Calculated properties

[PBE] trigonal TbIrCoP2 in P3221: E_f = -0.95 eV/atom
[LAK] monoclinic Pb6SSe2Te3 in C2/m (remark: doubtful: it includes the strain energy of another functional's geometry): E_f = -0.57 eV/atom
[PBE] tetragonal Pb2ZrTiO6 in P4/mmm (remark: doubtful: it includes the strain energy of another functional's geometry): E_f = -2.33 eV/atom
[PBE] SrSbP in P4/nmm: E_f = -0.69 eV/atom
[PBE] rhombohedral ScInGa2Se6 in R3 (remark: doubtful: it includes the strain energy of another functional's geometry): E_f = -0.69 eV/atom
[PBEsol] YSc2AlN4 in Cm: E_f = -1.74 eV/atom
[LDA] tetragonal Pb2NbSnO6 in P4/mmm: E_f = -2.02 eV/atom
[rev-vdW-DF2] Hf3SnS8 in P-4m2: E_f = -1.24 eV/atom
[r²SCAN] tetragonal Mg2YCAs in P4mm: E_f = -0.65 eV/atom
[PBE] monoclinic In4Te2SeS in Cm: E_f = -0.35 eV/atom
[r2SCAN+rVV10] trigonal Ge2Au2Te5 in P-3m1 (remark: doubtful: it includes the strain energy of another functional's geometry): E_f = -0.02 eV/atom
[PBE] MgO in Pm-3n: E_f = -2.60 eV/atom; vs measured: MgO (Fm-3m): formation enthalpy = -601.7 kJ/mol (298 K, Kubaschewski thermochemical tables)
[PBE] tetragonal Cu3In2GaSe6 in P-4m2 (remark: doubtful: it includes the strain energy of another functional's geometry): E_f = -0.43 eV/atom
[AM05] TaNb5AsP5 in Cm (remark: doubtful: it includes the strain energy of another functional's geometry): E_f = -1.03 eV/atom
[rev-vdW-DF2] hexagonal In2PCl in P-6m2: E_f = -0.26 eV/atom
[PBE+D3(BJ)] InGa3Se4 in P3m1: E_f = -0.52 eV/atom